- orthorhombic Br1 Ir1 Se1 (space group Pmmn, No. 59), under an applied pressure of 2 GPa: r²SCAN+D3(BJ) lattice parameter a 3.696 Å, b 4.855 Å, lattice parameter c 7.349 Å, density 8.842 g/cc, average nearest-neighbor distance ⟨d_NN⟩ 2.472 Å, min. Se–1NN distance 2.442 Å
- rhombohedral Mo2 Nb3 Ti2 (space group R-3m, No. 166), keeping the Nb3W2Mo2 lattice: PBEsol mean density of states in a window of roughly ±0.2 eV centred on E_F 1.174 states/eV per atom
- orthorhombic Fe1 V6 W1 (space group Amm2, No. 38), under biaxial strain of +0.5% in the (001) plane: HISS volume per atom 13.0 Å^3/atom
- cubic O3 Pb1 Sn1 (space group Fd-3m, No. 227), under an applied pressure of 6 GPa: r²SCAN volume per atom 14.4 Å^3/atom [measured: O3 Pb1 Sn1 (Fd-3m) at ambient pressure: volume = 15.39 Å³/atom (diffraction)]
- cubic Ni1 Ta1 (space group Pm-3m, No. 221), keeping the TaCu lattice: MS2 mean density of states in a window of roughly ±0.2 eV centred on E_F 1.207 states/eV per atom, spin polarization near E_F -0.43 %, highest spin moment of any atom 0.271 Bohr magnetons
- Sc4BiS3 (space group I4/mmm), -1% uniaxial strain along [110]: r²SCAN lattice parameter a 5.471 Å, lattice parameter c 10.85 Å, density 4.963 g/cc, average nearest-neighbor distance ⟨d_NN⟩ 2.639 Å, min. Bi–1NN distance 2.735 Å, longest Bi bond length in the first coordination shell 2.911 Å
- tetragonal Ba1 Cr1 O4 (space group I41/a, No. 88): DD-RSH-CAM theoretical band gap E_g 5.57 eV [measured: Ba1 Cr1 O4 (Pnma): band gap = 2.63 eV]
- orthorhombic C1 Ge2 Si2 (space group Imm2, No. 44): PET-OMat-S (machine-learned potential) formation enthalpy 0.37 eV atom⁻¹
- BeNi2Si (space group P4/mmm): PET-OMat-S (machine-learned potential) formation enthalpy -0.45 eV atom⁻¹
- ε-FeSi, under biaxial strain of -3% in the (110) plane: HSE06 theoretical minimum vertical band gap 1.479 eV, optical transition energy (median) 4.810 eV, E(ε) − E(0) 37.49 meV per atom, ⟨σ_∥⟩ (tension positive) -19.86 GPa [measured: unstrained FeSi (cubic FeSi (B20), P213): smallest direct gap = 0.07 eV (single crystal, 7 K, spectroscopic ellipsometry)]
- trigonal S1 Se5 Sn5 Te4 (space group P3m1, No. 156), +2% equibiaxial strain in (0001), other strain components zero: r²SCAN+D3(BJ) theoretical band gap E_g 0.00 eV
- orthorhombic Fe7 Ni1 (space group Pmmm, No. 47): EAM (force field) (remark: without LO-TO splitting) highest phonon wavenumber at q = 0 (without LO–TO splitting) 373 cm^-1
- monoclinic K1 O3 Ru1 (space group P21/c, No. 14): r²SCAN net spin moment 0.20 μB per atom
- tetragonal Se1 Sn1 (space group I4/mmm, No. 139): rev-vdW-DF2 reflectance at 589 nm 58.20 %, absorption index k at 589 nm 3.503, n at 193 nm 1.335, absorption index k at 193 nm 1.447 [measured: Se1 Sn1 (orthorhombic distorted rock salt, Pnma): refractive index = 3.9 (300 K)]
- orthorhombic Al3 Ga2 P8 Sc3 (space group Cmm2, No. 35), under biaxial strain of -1.6% in the (001) plane: LDA (remark: doubtful) m_h* (harmonic average over directions) 1.129 m₀
- monoclinic ordered Pd3Te0.5Se3.5 (space group Cm, No. 8): rVV10 volume per atom 21.2 Å^3/atom
- monoclinic In2 Ti5 (space group C2/m, No. 12), uniaxial strain ε = -3% along [001]: rMS-RPBEl theoretical band gap E_g 0.00 eV
- trigonal Ag3 Co6 Ru1 (space group P3m1, No. 156): PBEsol lowest q = 0 optical phonon frequency ν_opt (minus sign if imaginary) 29.96 cm^-1
- trigonal Cr1 Cs2 H6 Li1 (space group P-3m1, No. 164), moments aligned ferromagnetically: r²SCAN formation enthalpy -0.35 eV atom⁻¹
- triclinic Ba2 Cd2 Cu2 Te5 (space group P1, No. 1): HSE06 theoretical band gap E_g 1.40 eV
- rhombohedral Co3 Fe3 Hf4 Mn2 (space group R-3m, No. 166): PBEsol density 12.08 g/cc, average nearest-neighbor distance ⟨d_NN⟩ 2.539 Å, lattice parameter a 4.871 Å, lattice parameter c 23.45 Å
- cubic Ni1 O6 Sr2 Ta1 (space group Fm-3m, No. 225): r²SCAN density 7.037 g/cc, average nearest-neighbor distance ⟨d_NN⟩ 2.116 Å, lattice parameter a 7.842 Å, mean Ni-site bond distance (CN = 6) 1.948 Å
- tetragonal Al7 N1 Sb6 (space group I-4m2, No. 119): r²SCAN effective mass of electrons 0.30 m₀
- monoclinic Ag3 F7 V1 (space group Cm, No. 8): PBEsol mean V-site bond distance (CN = 6) 1.850 Å
- tetragonal B1 Ni2 Rh4 Ti2 (space group I4/mmm, No. 139), uniaxial strain ε = +1% along [110]: PBEsol mean density of states in a window of roughly ±0.2 eV centred on E_F 0.649 states/eV per atom, E(ε) − E(0) 0.971 meV per atom, σ_uniaxial (tensile > 0) 2.438 GPa
- orthorhombic Hf1 Mo5 (space group Cmmm, No. 65): HSE06 formation enthalpy -0.03 eV atom⁻¹
- Ba2TcSe4 (space group I4/mmm), +2.4% biaxial strain in the (100) plane: PET-OMAD-S (machine-learned potential) volume per atom 28.0 Å^3/atom
- trigonal Ag1 Co4 Ni3 (space group P3m1, No. 156): AM05 net spin moment 1.03 μB per atom
- monoclinic B2 Ge2 H12 N2 (space group P21/c, No. 14), under an applied pressure of 3 GPa: rVV10 theoretical band gap E_g 3.25 eV
- monoclinic Ag1 Au1 Ni8 (space group P2/m, No. 10): SevenNet-0 (machine-learned potential) isotropic shear modulus μ (Hill approximation) 47.25 GPa, E_VRH 128.3 GPa, Hill-averaged Poisson ratio 0.357, polycrystalline longitudinal sound velocity 4.533 km s⁻¹, transverse acoustic velocity v_T in polycrystalline form 2.135 km s⁻¹, Θ_D (elastic) 309.0 K
- rhombohedral ordered CdS0.25Te0.75 (space group R3m, No. 160): MACE-MPA-0 (machine-learned potential) volume per atom 34.1 Å^3/atom
- monoclinic Ce1 Co1 Ir1 Si2 (space group C2, No. 5): MACE-MPA-0 (machine-learned potential) formation enthalpy -0.91 eV atom⁻¹